{"formula": "ZrS2", "sg": "Fd-3m", "xc": "PET-OMAD-S (machine-learned potential)", "shear modulus (VRH average) [GPa]": 27.79, "Hill-averaged Young's modulus [GPa]": 68.58, "elastic stiffness constant C11 [GPa]": 69.49, "elastic stiffness constant C12 [GPa]": 29.71, "elastic stiffness constant C44 [GPa]": 34.77, "Hill-averaged Poisson ratio": 0.234}
{"formula": "orthorhombic Ga₂N₃Sc", "sg": "#36", "xc": "HSE06", "calculated band gap Eg [eV]": 3.64}
{"formula": "orthorhombic IrMnNiV", "sg": "#47", "case": "+2% [100] uniaxial strain, lateral dimensions fixed", "xc": "r2SCAN", "remark": "doubtful", "lowest zone-centre optic mode frequency (negative when imaginary) [cm-1]": 144.6}
{"formula": "hexagonal AuC₂SnZr₄", "sg": "#187", "xc": "r2SCAN", "phonon-limited basal-plane resistivity at room temperature [μΩ·cm]": 44.49, "phonon-limited electrical resistivity ρc at room temperature [μΩ·cm]": 131.2, "λ": 0.813, "mean free path of electrons at room temperature [nm]": 3.264}
{"formula": "monoclinic AlTe₂Y", "sg": "#6", "xc": "r2SCAN", "remark": "without LO-TO splitting", "ω_max(Γ) [cm-1]": 298}
{"formula": "monoclinic F₂OSe", "sg": "#11", "xc": "HSE06+D3", "mean atomic volume [Å³/atom]": 17.1, "observed": "F2OSe (Pca21): volume = 16.44 Å³/atom (diffraction)"}
{"formula": "La3TeS2", "sg": "P-3m1", "xc": "r2SCAN", "formation energy from the elements [eV/atom]": -2.23}
{"formula": "In2SnSe4", "sg": "C2/m", "xc": "PBEsol", "remark": "without LO-TO splitting", "ω_max(Γ) [cm-1]": 186}
{"formula": "monoclinic STe₂Zr", "sg": "#11", "xc": "r²SCAN+D3(BJ)-ATM", "formation energy from the elements [eV/atom]": -1.02}
{"formula": "In3AlAsSb3", "sg": "P3m1", "xc": "PET-OMAD-S (machine-learned potential)", "bulk modulus B0 [GPa]": 46}
{"formula": "orthorhombic ordered Mg₀.₅Zn₀.₅Te", "sg": "#26", "case": "biaxially strained by -2.4% in the (100) plane", "xc": "vdW-DF-C09", "strain energy [meV per atom]": 7.189, "mean biaxial stress (tension positive) [GPa]": -1.443}
{"formula": "hexagonal CaF₆LiSc", "sg": "#174", "xc": "PBEsol", "formation energy from the elements [eV/atom]": -3.68}